LAK gives ditin trioxide (P2<sub>1</sub>/c, No. 14) a computed band gap of 1.66 eV.

DFT-LDA predicts that indium monochloride (P6<sub>3</sub>/mmc, No. 194) has a computed band gap of 2.05 eV.

GW (G₀W₀@HSE06) predicts that NaN3 (R-3m) has a computed band gap of 7.83 eV.

DFT (PBEsol) gives Be<sub>3</sub>MgO<sub>4</sub> (P6<sub>3</sub>mc, No. 186) a computed band gap of 5.74 eV.

MS-B86bl predicts that CuCsC<sub>2</sub> (P4<sub>2</sub>/mmc, No. 131) has a computed band gap of 2.02 eV.

HSE06 hybrid DFT gives CuGePS (R3m, No. 160) ([1-100]–[11-20] shear strain: +3.38%) (remark: doubtful) a computed band gap of 0.43 eV.

HSE06 hybrid DFT gives NiC<sub>2</sub>N<sub>2</sub>S<sub>2</sub> (P-1, No. 2) a computed band gap of 2.93 eV. Experiment gives NiC2N2S2 (C2/m) a band gap of 2.5 eV (powder, diffuse reflectance).

DFT-LDA gives CoLuBN (P4/nmm, No. 129) (lattice fixed to that of YCoBN) a computed band gap of 0.00 eV.

HSE06 hybrid DFT gives MnCaF<sub>6</sub> (R-3, No. 148) (-4.5% [0001] uniaxial strain, lateral dimensions fixed) a computed band gap of 5.68 eV.

ωB97X gives Na3AsSe4 (I-43m) (on the lattice of Na3PSe4) a computed band gap of 6.24 eV.

HISS predicts that HgPb<sub>3</sub>S<sub>2</sub>Se<sub>2</sub> (R3m, No. 160) has a computed band gap of 1.40 eV.

r²SCAN+D3(BJ) predicts that In<sub>6</sub>PAs<sub>4</sub>Sb (P3m1, No. 156) has a computed band gap of 0.00 eV.